According to GGA-PBEsol, the (100) face of HfTi2 (#12) (7.3 Å thick) has a work function Φ of 4.59 eV. According to GGA-PBE, the (010) surface of HfTiSi2 (P21/m) (3.7 Å film) (remark: doubtful) has a work function Φ of 4.22 eV. At the GGA-PBE level, the (010) surface of TaTiO4 (Cmmm) (10.2 Å film) shows a work function Φ of 4.21 eV. According to GGA-PBE, the (100) face of marcasite-type ruthenium diarsenide (13.7 Å thick) has a work function Φ of 4.79 eV. According to GGA-PBEsol, sulfur-site phosphorus in a sheet of tantalum disulphide (site fraction 1/24) has a work function Φ of 5.16 eV. At the GGA-PBE level, the (100) surface of C54 TiSi2 (Fddd) (7.2 Å film) shows a work function Φ of 3.89 eV. As measured, TiSi2 (Fddd) has a work function of 4 eV. At the RPBE level, the (100) face of B31 nickel monosilicide (5.1 Å thick) shows a work function Φ of 4.67 eV. Experimentally, NiSi (Pnma) has a work function of 4.84 eV (approximate value). At the WC level, the (11-20) face of delafossite PtCoO2 (8.6 Å thick) shows a work function Φ of 4.69 eV. According to GGA-PBE, the (11-20) face of InAl2BSb4 (#160) (6.3 Å thick) has a work function Φ of 4.38 eV. According to LDA, a sheet of 3R-niobium(IV) selenide (3-layer-thick film) (remark: doubtful: the result may have an error that comes from the set-up or the analysis) has a work function Φ of 5.88 eV. Measurements on NbSe2 (P63/mmc) find a work function of 5.9 eV. At the revPBE level, a (110) film of PdZnAl (approximately 8 Å thick, with Hg on the outermost Zn sites) shows a work function Φ of 3.95 eV. At the GGA-PBEsol level, a neutral selenium vacancy in a sheet of hafnium(IV) selenide (calculated in a cell of 36 atoms) shows a work function Φ of 4.77 eV. According to GGA-PBEsol, the (110) face of Fe2PtPd (#47) (6.5 Å thick) has a work function Φ of 5.01 eV. According to r²SCAN, a (100) film of Ti2SiGe (about 7 Å thick (on the ordered crystal's own axes)) has a work function Φ of 3.94 eV. According to LAK, tungsten-site antimony (next to 6 Se) in a sheet of W4Se7S (with 25% antimony) (remark: doubtful) has a work function Φ of 5.04 eV. According to r²SCAN, the (0001) face of corundum-type dititanium trioxide (9.3 Å thick) has a work function Φ of 3.40 eV. Measurements on Ti2O3 (R-3c) find a work function of 3.9 eV (single crystal, (10-12) face, UHV cleaved). According to LDA, selenium-site bismuth (next to 2 Hf and 1 Ta) in a sheet of HfTaSe4 (with 6.25% bismuth) (remark: doubtful) has a work function Φ of 5.25 eV. At the r²SCAN level, the (110) face of CsCl-type TiRu (10.9 Å thick) shows a work function Φ of 4.57 eV. According to GGA-PBE, a (001) film of RuPt4 (thickness ≈ 14 Å, indexed as {110} in the underlying cubic cell, Ni substituted for the outermost Pt) has a work function Φ of 4.26 eV. According to GGA-PBE, a (001) film of tungsten silicide (approximately 12 Å thick, with As on the outermost Si sites) has a work function Φ of 4.91 eV. At the PBE+D3(BJ) level, the (110) face of half-Heusler MgCuBi (6.7 Å thick) shows a work function Φ of 4.23 eV. At the r²SCAN level, the (100) face of Ag2Ti2SiGe (#31) (3.8 Å thick) shows a work function Φ of 4.04 eV. According to r2SCAN+SOC, the (11-20) face of silver subfluoride (Ag2F) (6.1 Å thick) has a work function Φ of 4.66 eV. According to GGA-PBEsol, tellurium-site antimony in a sheet of B2CTe (with 25% antimony) (remark: doubtful: differences from other cells or methods may come from unequal k-meshes, smearings or other settings) has a work function Φ of 3.18 eV.